When monoclinic ordered Mg0.5Zn0.5O (space group C2/m) (-3.6% [100] uniaxial strain) is calculated with MACE-MPA-0 (machine-learned potential), the E_strain is 10.19 meV/atom and the stress along the uniaxial loading direction (positive for tension) is -8.993 GPa.
We ran PET-MAD-S 1.6 (machine-learned potential) on YIn2N3 (space group P-3m1) and found that its enthalpy of formation is -0.6 eV per atom.
We ran SevenNet-l3i5+D3(BJ) (machine-learned potential) on rhombohedral InAlO3 (space group R3m) and found that its shear modulus (VRH average) is 82.30 GPa, its VRH Young's modulus is 215.0 GPa, its elastic stiffness constant C11 is 286.4 GPa, its elastic stiffness constant C12 is 154.8 GPa, its elastic stiffness constant C13 is 119.7 GPa and its elastic stiffness constant C33 is 303.6 GPa.
We ran HSEsol on a sheet of InGaS2 (on the lattice of InGaSe2) and found that its electron affinity (EA) is 4.8 eV.
When HfZrO4 (space group R-3m) is calculated with PBEsol, the atomic volume is 11 Å3/atom.
When tetragonal La2RuAlO6 (space group P4/mmm) is calculated with MACE-MPA-0 (machine-learned potential), the bulk modulus B is 207 GPa.
We ran GW (G0W0 from PBE) on trigonal In3P2As (space group P3m1) ((0001)-plane biaxial strain: -1.5%) and found that its theoretical direct gap Eg,dir is 0.857 eV.
When orthorhombic RuRhCo2 (space group Cmmm) ((001) plane strained biaxially by +1.6%, remaining dimensions unchanged) is calculated with r2SCAN+rVV10, the DOS near EF (about ±0.2 eV) is 0.947 states/eV per atom, the Fermi velocity averaged over the Fermi surface is 3.479 10⁵ m/s, the DOS spin polarization near EF is -23.93 % and the largest single-site spin moment (m_max) is 2.118 μ_B.
When InAlP2 (space group P3m1) (+2% biaxial strain in the (11-20) plane) is calculated with GFN1-xTB (tight binding), the atomic volume is 24 Å3/atom.
When orthorhombic ordered Hf0.25Zr0.75O2 (space group Pmm2) ((001)-plane biaxial strain: +2%) is calculated with PBE, the theoretical direct gap Eg,dir is 3.843 eV.
When rhombohedral ordered Ba0.5Sr0.5TiO3 (space group R3m) ((0001)-plane biaxial strain: -0.75%) is calculated with PBEsol, the cell length a is 5.543 Å, the unit-cell parameter c is 13.76 Å, the crystallographic density Dx is 5.670 g/cm3, the mean NN distance is 2.066 Å, the shortest bond length from Ba to its first coordination sphere is 2.752 Å and the d_max from Ba to its first coordination shell is 2.841 Å.
We ran PET-OMat-S (machine-learned potential) on tetragonal NbWCr2N2 (space group P4mm) and found that its atomic volume is 11 Å3/atom.
When rhombohedral GeSb2SeTe3 (space group R3m) (-1.2% [0001] uniaxial strain) is calculated with PBEsol (remark: doubtful), the DOS near EF (about ±0.2 eV) is 0.287 states/eV per atom.
When a sheet of HfSTe (+1% biaxial strain in its plane) is calculated with MACE-MPA-0 (machine-learned potential), the E_strain is 1.602 meV/atom and the average in-plane stress (tensile positive) is 0.597 N/m.
When orthorhombic ordered NiGe0.5Si0.5 (space group Pmn21) ((010)-plane biaxial strain: +2%) is calculated with vdW-DF-C09, the DOS near EF (about ±0.2 eV) is 0.313 states/eV per atom, the E_strain is 7.600 meV/atom and the mean in-plane stress σ∥ (positive = tensile) is 4.293 GPa.
When orthorhombic LiHS (space group Pmc21) is calculated with SevenNet-0 (machine-learned potential), the enthalpy of formation is -0.8 eV per atom. When LiHS (phase not stated) is measured, the formation enthalpy is -254.4 kJ/mol.
We ran PW91 on trigonal Al2NP (space group P3m1) (-1.2% [1-100] uniaxial strain) and found that its atomic volume is 15 Å3/atom.
We ran PBEsol on monoclinic InGa5As3Sb3 (space group Cm) (+4.5% shear, axes [100] and [010]) and found that its mean NN distance is 2.518 Å, its shortest bond length from Ga to its first coordination sphere is 2.442 Å and its d_max from Ga to its first coordination shell is 2.680 Å.
We ran SevenNet-l3i5 (machine-learned potential) on tetragonal La4Pd3O10 (space group I4/mmm) and found that its lowest optical-branch frequency at the BZ center (negative for an imaginary mode) is -216.4 1/cm.
We ran SCAN on W2Ge3C5 (space group I-4m2) and found that its DOS near EF (about ±0.2 eV) is 0.333 states/eV per atom.
When SnGeN2 (space group Ima2) is calculated with HSE06@PBE, the theoretical direct gap Eg,dir is 2.005 eV.
We ran SCAN on alpha-KHF2 (space group I4/mcm) (uniaxial ε_[100] = +1.5%, ε⊥ = 0) and found that its theoretical direct gap Eg,dir is 7.574 eV.
We ran GFN1-xTB (tight binding) on nevskite (BiSe) (space group P-3m1) (+0.5% biaxial strain in the (0001) plane) and found that its E_strain is 0.283 meV/atom and its mean in-plane stress σ∥ (positive = tensile) is 0.363 GPa.
We ran PET-MAD-S 1.6 (machine-learned potential) on tetragonal KLaZr2O6 (space group I-42m) ((001)-plane biaxial strain: +1.6%) and found that its E_strain is 6.072 meV/atom and its mean in-plane stress σ∥ (positive = tensile) is 4.304 GPa.
When cubic Pd2NiAg (space group F-43m) (external pressure of 10 GPa) is calculated with PBE, the atomic volume is 14 Å3/atom.
When rhombohedral CuNbO3 (space group R-3) is calculated with PBEsol, the atomic volume is 11 Å3/atom. Experimentally, CuNbO3 (C2/m) has a volume of 13.54 Å³/atom (diffraction).
When TiSiO4 (space group F-43m) is calculated with MACE-MPA-0 (machine-learned potential), the enthalpy of formation is -3.0 eV per atom.
When tetragonal ordered PbHf0.5Ti0.5O3 (space group P4/mmm) is calculated with PBE+U, the atomic volume is 14 Å3/atom.
When Mg3ZnO4 (space group Cmmm) is calculated with PBEsol, the cell length a is 5.971 Å, the length of lattice vector b is 8.452 Å, the unit-cell parameter c is 2.992 Å, the crystallographic density Dx is 4.448 g/cm3 and the mean NN distance is 2.102 Å.
We ran PBE on Li2TaNbO6 (space group R3) (+0.75% biaxial strain in the (0001) plane) and found that its strain perpendicular to the (0001) plane is -0.418 %.
We ran rev-vdW-DF2 on Sn3GeO4 (space group Cm) (at 6 GPa) and found that its atomic volume is 15 Å3/atom.
When CGe4Si7 (space group Cm) is calculated with PBEsol, the DOS near EF (about ±0.4 eV) is 0.111 states/eV per atom, the shear modulus (VRH average) is 56.72 GPa, the VRH Young's modulus is 141.1 GPa, the Poisson's ratio νH in the Hill approximation is 0.243, the empirical-model Hv is 8.565 GPa and the longitudinal sound velocity vl (polycrystalline) is 6.766 km s⁻¹.